DFT results

Hf3Ge3N8 in Imm2 by PBEsol => lattice constant a 5.956 Å, lattice constant b 6.221 Å, lattice constant c 9.000 Å, density 8.620 g/cm³, mean distance to the nearest neighbour 1.965 Å
orthorhombic CoNiSn2 in #25, under uniaxial strain of -1.2% in the [100] direction by PBE => density of states within about 0.2 eV of the Fermi level 0.528 states/eV per atom, mean Fermi velocity 3.252 10⁵ m/s, spin polarisation near the Fermi level -48.45 %, largest spin moment on one atom 0.548 μB, energy relative to the unstrained cell 0.058 meV/atom, uniaxial stress, positive in tension -0.453 GPa
γ-iron by PW91 (remark: not the ground state) => magnetic moment 1.0 μB/atom [experimental value: Fe (fcc, Fm-3m): saturation moment per atom 2.5 μB (film, metastable fcc, epitaxial, high-spin, lattice constant 3.65 A)]
PbZr3O4F6 in Fm-3m, at 12 GPa by r2SCAN+rVV10 => electron effective mass 1.08 m_e
trigonal Mo4SeTe7 in #156, under uniaxial strain of -1% in the [1-100] direction by rev-vdW-DF2 => calculated smallest direct gap 0.618 eV
SrLaGaO4 in I4mm by PBEsol (remark: without LO-TO splitting) => highest zone-center phonon 648 cm-1 [experimental value: SrLaGaO4 (alloy, I4/mmm): highest zone-centre phonon 663.2 cm⁻¹ (300 K, infrared reflectance fit)]
GeSiO4 in C2221 by MACE-MPA-0 (machine-learned potential) => shear modulus (Hill average) 31.10 GPa, Young's modulus (Hill average) 57.71 GPa
SiO2 in P6422, +3% uniaxial strain along [1-100] by PBE0@PBE => calculated smallest direct gap 8.500 eV [experimental value: unstrained SiO2 (P42/mnm): optical gap 8.75 eV (single crystal, 290 K, optical absorption threshold)]
orthorhombic WMoGeSi3 in #38 by SCAN (remark: doubtful) => density of states within about 0.2 eV of the Fermi level 0.075 states/eV per atom
Bi4S3Te3, sheet, +0.8% biaxial strain in its plane by HSE06 => ionization potential 5.9 eV
rhombohedral LiAgCl2 in #166, under uniaxial strain of -1% in the [0001] direction by PBE => electron effective mass 0.39 m_e
rhombohedral TiCrC2 in #166, under biaxial strain of -0.75% in the (11-20) plane by PBEsol => lattice constant c 14.32 Å, density 5.813 g/cm³, mean distance to the nearest neighbour 2.041 Å, shortest distance from C to its first shell of neighbours 2.022 Å, longest distance from C to its first shell of neighbours 2.110 Å, strain normal to the (11-20) plane 0.472 %
hcp Ru in P63/mmc, -2.4% biaxial strain in the (11-20) plane by WC => calculated band gap 0.0 eV [experimental value: unstrained Ru (hexagonal, P63/mmc): band gap 0 eV (a metal, no gap)]
W in P63/mmc by EAM (force field) (remark: doubtful: it relaxed to a cell whose proportions differ from the given one's by over 8%; without LO-TO splitting) => highest zone-center phonon 173 cm-1
Ru4PbSi3 in R3 by r2SCAN => formation energy -0.2 eV/atom
W2MoO9 in Cmmm, -3% biaxial strain in the (010) plane by HSE06@PBE => calculated smallest direct gap 2.598 eV
MoTa2VO8 in Cm, +1% biaxial strain in the (001) plane by revPBE => magnetic moment 0.3 μB/atom
monoclinic CuAuAg6In4 in #8 by PET-OMat-S (machine-learned potential) => shear modulus (Hill average) 17.06 GPa, Young's modulus (Hill average) 47.47 GPa, Poisson's ratio (Hill average) 0.392, longitudinal speed of sound in a polycrystal 3.104 km/s, transverse speed of sound in a polycrystal 1.310 km/s, elastic Debye temperature 165.2 K
trigonal Zr2Si6C5Ge3 in #156 by r2SCAN => density of states within about 0.4 eV of the Fermi level 0.226 states/eV per atom
tetragonal TiHfCN in #123 by PBE => volume 11 Å³/atom
NiBr2 (nickel bromide), isolated sheet, uniaxially strained in-plane by +2%, normal to a shortest lattice vector by PBEsol => ionization potential 5.8 eV
WRuGeSi3 in P4mm by PBEsol => density 8.993 g/cm³, mean distance to the nearest neighbour 2.519 Å, lattice constant a 3.240 Å, lattice constant c 7.773 Å, mean distance from the Ru site to its 10 nearest neighbours 2.591 Å
rhombohedral Pb9Si in #160 by PBE+D3(BJ) (remark: doubtful) => density of states within about 0.2 eV of the Fermi level 0.271 states/eV per atom
orthorhombic SnSi2O6 in #21, in the GeSi2O6 lattice by PBEsol => calculated smallest direct gap 3.400 eV